Computed values

At the PBEsol level, TaSiC2 [No. 25] shows a DOS within ~0.2 eV of E_F of 0.361 states/eV per atom and an average Fermi velocity of 3.790 10⁵ m/s.
At the PBEsol level, MnFeSSe [No. 160] (+1.2% biaxial strain in the (10-10) plane) shows a net magnetic moment μ of 1.2 Bohr magnetons per atom.
At the PBE level, hafnium zirconium ruthenium nitride (HfZrRu3N5) [No. 44] shows a DOS within ~0.2 eV of E_F of 0.492 states/eV per atom.
According to r²SCAN, double perovskite NiSr2TeO6 [No. 12] has a net magnetic moment μ of 0.2 Bohr magnetons per atom.
At the WC level, zirconium vanadium nitride (ZrVN2) [No. 166] shows a DOS within ~0.2 eV of E_F of 0.481 states/eV per atom and an average Fermi velocity of 4.521 10⁵ m/s.
At the PET-OMat-S+D3(BJ) (machine-learned potential) level, Ba4Bi2O [I4/mmm] shows a V/N of 37 Å³/atom.
At the PET-OMat-S (machine-learned potential) level, the Co-Ru compound CoRu [No. 129] shows a formation energy per atom of 0.2 eV per atom.
According to HSE06, ZnCd3Te2Se2 [No. 6] (-0.75% biaxial strain in the (001) plane) has a calculated energy gap of 1.4 eV.
Measurements on ZnSiO3 (R-3) find a bulk modulus of 216 GPa (powder, static compression to 12 GPa). At the PBE level, ilmenite-type ZnSiO3 shows a bulk modulus of 181 GPa.
At the PET-OMAD-S (machine-learned potential) level, scandium gallium aluminum nitride (Sc2GaAl3N6) [No. 12] (C2/m order with 57% unlike pairs) shows a V/N of 10 Å³/atom.
According to PBE, potassium yttrium titanium oxide (KYTi2O6) [No. 38] has a directional harmonic mean hole mass ⟨1/m_h*⟩⁻¹ of 1.415 m0.
At the r²SCAN level, a sheet of Pd2SeTe (on the lattice of Ni2SeTe) (remark: doubtful) shows a workfunction of 5.3 eV.